Simulation summary

At the hybrid DFT (HSE06) level, InGa3Sb3As (Pmm2) (-0.75% uniaxial strain along [100]) shows a calculated bandgap of 0.20 eV.

At the DFT-PBEsol level, A15 Nb3Ge (No. 223) (uniaxial strain ∥ [110]: -1.5%) shows a calculated bandgap of 0.00 eV. In the lab, unstrained Nb3Ge (A15, Pm-3n) shows a band gap of 0 eV (a metal, no gap).

At the hybrid DFT (HSE06) level, BaPbWO6 (No. 149) (pressure: 6 GPa) shows a calculated bandgap of 2.68 eV.

According to evGW0@r2SCAN, vacancy-ordered double perovskite Rb2SnCl6 (No. 225) (uniaxial strain ∥ [001]: +1%) has a calculated bandgap of 5.75 eV. Measurements on unstrained Rb2SnCl6 (Fm-3m) find an optical gap of 4.42 eV (powder, diffuse reflectance).